Simulation summary

BaAl2TiO6 (space group P4/mmm)
functional: GGA-PBEsol
electron effective mass: 0.92 m_e

Sc2InN3 (space group P4/mmm)
functional: PET-MAD-S 1.6 (machine-learned potential)
enthalpy of formation: -1.4 eV per atom

TiSiO4 (space group Cmmm)
functional: r²SCAN
electron effective mass: 0.91 m_e

alpha-Mg, under 4 GPa
functional: r²SCAN
lowest optical-branch frequency at the BZ center (negative for an imaginary mode): 146.7 cm^-1

PtAuIn2Ge2 (space group R-3m), +1.6% [11-20] uniaxial strain, lateral dimensions fixed
functional: GGA-PBE
average nearest-neighbor distance: 2.732 Å
d_min(In–first shell): 2.769 Å
longest In–neighbour distance in the first coordination sphere: 3.546 Å

Ni2MoWSi8 (space group C222)
functional: MACE-MPA-0 (machine-learned potential)
remark: doubtful: it relaxed to a cell whose proportions differ from the given one's by over 8%
enthalpy of formation: -0.1 eV per atom

Nb2CSi (space group Pmmn)
functional: PET-MAD-S 1.6 (machine-learned potential)
cell volume per atom: 14 Å^3/atom

Fe2MnNi (space group P4/mmm)
functional: GGA-PBEsol
remark: doubtful
enthalpy of formation: 0.0 eV per atom

HfZrS2Se2, sheet, biaxially strained in plane by -2%
functional: GGA-PBEsol
average nearest-neighbor distance: 2.557 Å
height difference Δz between the highest and lowest atoms: 3.282 Å
d_min(Zr–first shell): 2.520 Å
longest Zr–neighbour distance in the first coordination sphere: 2.670 Å

Ti4SSe7 (space group P3m1)
functional: GFN1-xTB (tight binding)
remark: doubtful: it relaxed to a cell whose proportions differ from the given one's by over 8%; without LO-TO splitting
ω_max(Γ): 296 cm^-1

Ga6P3As2Sb (space group Cm), (010) in-plane biaxial strain of +2%, no out-of-plane cell relaxation
functional: BLYP+D3
E_strained − E_unstrained: 8.781 meV atom⁻¹
avg. in-plane stress (+ = tension): 2.822 GPa

MnSe (space group Cmcm)
functional: MACE-MPA-0 (machine-learned potential)
remark: doubtful
cell volume per atom: 20 Å^3/atom
experiment: MnSe (P63mc): volume 24.70 Å³/atom (diffraction)

Li2Al2SiGe3O12 (space group P1)
functional: GGA-PBE
lattice constant a: 5.436 Å
b-axis length: 6.523 Å
unit-cell edge length c: 6.581 Å
volumetric mass density: 3.892 g/cm3
average nearest-neighbor distance: 1.765 Å

Co2CuAs (space group Pnma)
functional: GGA-PBE
magnetization M: 0.0 μB/atom

WC-type NbN (space group P-6m2)
functional: GGA-PBEsol
cell volume per atom: 11 Å^3/atom
experiment: volume 10.44 Å³/atom (diffraction)

Ta3Nb3C2B4 (space group P-3m1)
functional: rev-vdW-DF2
remark: doubtful: it includes the strain energy of another functional's geometry
enthalpy of formation: -0.7 eV per atom